Crystal	Space group	System	Theory	Remark	Result	expt.
Zn15Mg2Sr2(0001) surface	R-3m, #166	-	DFT (r2SCAN)	on the SrZn3 side of (0001), next to Mg, Sr and Zn	barrier to splitting adsorbed N2 in r2SCAN 1.78 eV; barrier to splitting gaseous N2 in r2SCAN 1.58 eV; energy of N2's fragments side by side in r2SCAN -0.16 eV; transition-state energy for splitting N2 in r2SCAN 1.584 eV	-
Hf5Sc5Ge6	Amm2, #38	-	r²SCAN+rVV10	-	computed band gap 0.00 eV	-
RbTb2Ag3Te5	Cmcm	(001) surface	r²SCAN+rVV10	-	surface energy 0.45 J/m²	-
CoIr8	I4/mmm	-	DFT (r2SCAN)	-	largest atomic moment 1.89 μB; magnetisation 0.00 T; size of the spin polarisation at Fermi level 0.00 %; lead of parallel spins over the best other order -12 meV per magnetic atom	-
CrB-type NiPr	-	-	DFT (r2SCAN)	-	volume 22.3 Å³ per atom	volume 22.06 Å³/atom (diffraction)
AlTa4C3 MAX phase(10-10) surface	-	-	the study of adsorption in BEEF-vdW (on RPBE's structures)	-	spread of the adsorption energy of O over BEEF-vdW's ensemble 0.35 eV	-
Ni2CaSi	P6_3/mmc, #194	-	DFT (LDA)	-	density 4.87 g/cm³; energy above competing phases -7 meV/atom; states at Fermi level 0.55 per eV per atom	-
AgK3F6	P2_1/c, #14	-	DFT (r2SCAN)	-	energy of formation -2.34 eV per atom	-
Sr11Ag4In9	Cmmm	-	DFT (r2SCAN)	-	computed band gap 0.00 eV	-
Ti2HfN4	Pnma, #62	-	DFT (r2SCAN)	-	energy of formation -1.69 eV per atom	-
Os3Te8	R-3	-	DFT (r2SCAN)	-	bulk modulus 76 GPa	-
γ-B	-	substitutional Zn impurity	r²SCAN, against HSE06's band edges	-	defect's donor level, below the conduction-band bottom 1.17 eV; defect's acceptor level, above the valence-band top 1.54 eV; defect's deepest level, from the nearer band edge 1.04 eV	-
In2GeS(101) surface	I-42d, #122	-	DFT (r2SCAN)	-	surface energy 0.62 J/m²	-
TcBe35O36	Cm, #8	-	DFT (r2SCAN)	-	net moment 0.00 μB per atom	-
perovskite KMgF3	Pm-3m	-	a hybrid's calculation of manganese's light (HSE06 ΔSCF on r²SCAN+U's structure, scaled to measurement)	-	energy of Mn²⁺'s emission 2.145 eV	-
Pt4Sr2SbAs2	I-4m2, #119	-	RPBE	−0.26 eV on another face	adsorption energy of H by RPBE -0.05 eV	-